Q: What does PET-OMat-S (machine-learned potential) give for Li2AlGaI8 [C2]?
A: The formation energy is -0.96 eV/atom.

Task: estimate the SCAN+rVV10 result for YRuPdSi2 [I-4m2, no. 119].
Answer: density of states within about 0.2 eV of the Fermi level 0.394 states/eV per atom

Measurements on LiO (P63/mmc) find an optical gap of 3.0 eV (powder, 295 K, UV/Vis diffuse reflectance).
Task: estimate the DD-r²SCANH result for lithium peroxide [C2/m, no. 12].
Answer: calculated smallest direct gap 7.328 eV

Q: What does PET-OMat-S (machine-learned potential) give for Ga2AlPAs2 [P3m1, no. 156] (biaxially strained by +1.5% in the (0001) plane, cell otherwise fixed)?
A: The energy relative to the unstrained cell is 5.316 meV/atom and the mean in-plane stress, positive in tension is 2.398 GPa.

Measurements on Mn3Pt (cubic L1_2, Pm-3m) find a band gap of 0 eV (metallic, no gap).
Q: What does WC give for Mn3Pt [P63/mmc]?
A: The calculated band gap is 0.00 eV.

Q: What does r2SCAN give for NaIrTe2 [P6_3/mmc, no. 194] (remark: doubtful)?
A: The mean electron effective mass is 0.25 m_e.

Task: estimate the PBEsol result for LaRu2SiAs [I4mm, no. 107] (remark: without LO-TO splitting).
Answer: highest zone-center phonon frequency 378 cm-1

Q: What does LDA give for zinc selenide [P4_2/mnm, no. 136]?
A: The highest zone-centre vibration of the computed cell is 247.5 cm⁻¹.

Task: estimate the r2SCAN result for BeAg2GeTe3Se [P1, no. 1] ((001) plane strained biaxially by +1.5%).
Answer: calculated band gap 0.70 eV

Task: estimate the PBEsol result for K4SiCN4 [C2/m, no. 12].
Answer: elastic Debye temperature 288.7 K

Task: estimate the PBEsol result for Cu3In2ScO6 [C2/m, no. 12].
Answer: formation energy -1.55 eV/atom

Task: estimate the PBEsol result for CrWCl5F [P1, no. 1] (remark: not the ground state).
Answer: mean distance from Cl to its 2 nearest neighbours 2.369 Å

Task: estimate the PBEsol+D3(BJ) result for In2Al2NP3 [Amm2, no. 38] (biaxially strained by -4.5% in the (001) plane, cell otherwise fixed).
Answer: energy relative to the unstrained cell 55.02 meV/atom and mean in-plane stress, positive in tension -11.08 GPa

Task: estimate the PBEsol result for aluminum tetraoxycarbide [Cmc2_1, no. 36] (+1.5% strain applied along the [001] axis).
Answer: energy relative to the unstrained cell 1.333 meV/atom and uniaxial stress, positive in tension 2.312 GPa

Q: What does PBEsol give for SrMgYWO6 [Cm, no. 8]?
A: The density of states within about 0.2 eV of the Fermi level is 0.511 states/eV per atom, the shear modulus (Hill average) is 63.54 GPa, the Young's modulus (Hill average) is 167.4 GPa, the Poisson's ratio (Hill average) is 0.318, the longitudinal speed of sound in a polycrystal is 6.153 km/s and the transverse speed of sound in a polycrystal is 3.181 km/s.

Task: estimate the CHGNet 0.3.0 (machine-learned potential) result for 3C-BaOsO3 (pressure: 12 GPa).
Answer: lowest optical phonon at the zone centre (negative if imaginary) 98.94 cm⁻¹

Q: What does r²SCANh give for Ag2AlGaSSe3 [P1, no. 1]?
A: The calculated smallest direct gap is 2.134 eV.

Task: estimate the MACE-MPA-0 (machine-learned potential) result for Y3Sc5O4 [C2, no. 5].
Answer: bulk modulus 103 GPa

Task: estimate the HSE06 result for CoNiCu [P4mm].
Answer: density of states within about 0.2 eV of the Fermi level 0.282 states/eV per atom, spin polarisation near the Fermi level -28.90 % and largest spin moment on one atom 2.230 μB

Task: estimate the PET-OMAD-S+D3(BJ) (machine-learned potential) result for ICl3 [P-1] (at 6 GPa) (remark: without LO-TO splitting).
Answer: highest zone-center phonon frequency 374 cm-1

In the lab, K2SeO4 (Pnma) shows a formation enthalpy of -1110 kJ/mol (298 K).
Q: What does TM give for potassium selenate [I4/mmm, no. 139]?
A: The formation energy is -1.13 eV/atom.

Task: estimate the BEEF-vdW result for Bi2O2S [Pnnm] (+1% uniaxial strain along [001]) (remark: without LO-TO splitting).
Answer: highest zone-center phonon frequency 508 cm-1

Task: estimate the HSE06 result for Cd3In3P3Se2S [Cm].
Answer: shortest distance from Cd to its first shell of neighbours 2.546 Å and longest distance from Cd to its first shell of neighbours 2.670 Å

Task: estimate the PBEsol result for BaHfIrAl [F-43m, no. 216] (remark: doubtful: two programs disagree under PBEsol).
Answer: formation energy 0.04 eV/atom